Q: What does GGA-PBE give for Ti2SeS (Imm2)?
A: The lattice parameter along the a axis is 3.345 Å, the unit-cell parameter b is 6.627 Å and the unit cell dimension c is 5.798 Å.

Task: estimate the PBE+D3(BJ) result for RuBr3 (P6_3/mcm).
Answer: lattice parameter along the a axis 6.410 Å and unit cell dimension c 5.833 Å
In experiments on it, a = 6.487, c = 5.859 Å (293 K, diffraction).